Simulation summary

[LDA] Ta3Al5 (P4/mmm): average volume per atom = 16 Å³ per atom
[PBEsol] face-centered cubic silver, -0.75% isotropic strain within the (001) plane (remark: doubtful: the k-mesh, or the interpolation on it, may be too coarse): average volume per atom = 17 Å³ per atom; vs observed: unstrained Ag (Fm-3m): volume = 17.06 Å³/atom (diffraction)
[GFN1-xTB (tight binding)] ordered Ga₀.₅Al₀.₅P (P4̄m2), -2% isotropic strain within the (001) plane: average volume per atom = 21 Å³ per atom
[GFN1-xTB (tight binding)] zinc-blende boron phosphide (F4̄3m), +1% [111] uniaxial strain: average volume per atom = 12 Å³ per atom; vs observed: unstrained BP (F-43m): volume = 11.77 Å³/atom (diffraction)
[PBE] hawleyite (cadmium sulfide): average volume per atom = 26 Å³ per atom; vs observed: volume = 24.81 Å³/atom (diffraction)
[PBE] 3R-calcium disilicide, external pressure of 1 GPa: average volume per atom = 22 Å³ per atom; vs observed: CaSi2 (P-3m1) at ambient pressure: volume = 22.25 Å³/atom (diffraction)
[r2SCAN] Nb₂W₂CN (P4mm): average volume per atom = 13 Å³ per atom
[PBE] nickeline (nickel arsenide) (P6₃/mmc): average volume per atom = 15 Å³ per atom; vs observed: volume = 14.07 Å³/atom (diffraction)
[PBE] epsilon-Ti2N (P42/mnm): average volume per atom = 12 Å³ per atom; vs observed: volume = 12.37 Å³/atom (diffraction)
[LDA] C14 SrMg₂ (P6₃/mmc): average volume per atom = 29 Å³ per atom; vs observed: volume = 31.40 Å³/atom (diffraction)
[PET-OMAD-S (machine-learned potential)] ordered NiGe₀.₂₅Si₀.₇₅ (R3): average volume per atom = 12 Å³ per atom
[PBEsol] orthorhombic osmium diboride: average volume per atom = 9 Å³ per atom; vs observed: volume = 9.14 Å³/atom (diffraction)
[PBEsol] BaSr₃N₂Br₂ (Pm): average volume per atom = 25 Å³ per atom
[PET-MAD-S 1.6 (machine-learned potential)] MgZn₂O₃ (I4̄m2), -1% isotropic strain within the (100) plane: average volume per atom = 12 Å³ per atom
[PET-OMat-S (machine-learned potential)] cristobalite-type BAsO4 (I-4), at 10 GPa: average volume per atom = 10 Å³ per atom; vs observed: BAsO4 (I-4) at ambient pressure: volume = 11.26 Å³/atom (diffraction)
[r2SCAN] In₂GaN₃ (P3̄m1): average volume per atom = 12 Å³ per atom
[LDA] coloradoite (mercury telluride): average volume per atom = 33 Å³ per atom; vs observed: volume = 33.70 Å³/atom (diffraction)
[PBEsol] GaBP₂ (P4̄m2): average volume per atom = 15 Å³ per atom
[PET-OMAD-S (machine-learned potential)] cubic Laves phase HfW₂, +1% [111] uniaxial strain: average volume per atom = 18 Å³ per atom; vs observed: unstrained HfW2 (Fd-3m): volume = 18.28 Å³/atom (diffraction)
[PBEsol] InBPSb (R3m): average volume per atom = 21 Å³ per atom
[LDA] AlB2-type MgB2 (P6/mmm): average volume per atom = 9 Å³ per atom; vs observed: volume = 9.68 Å³/atom (diffraction)
[PBEsol] HfZr₂NbN₄ (I4̄m2): average volume per atom = 11 Å³ per atom
[EAM (force field)] MoAl₅ (P6₃22): average volume per atom = 17 Å³ per atom; vs observed: volume = 15.43 Å³/atom (diffraction)
[LDA] boron nitride (P6̄m2), +3% isotropic strain within the (0001) plane: average volume per atom = 9 Å³ per atom; vs observed: unstrained BN (F-43m): volume = 5.91 Å³/atom (diffraction)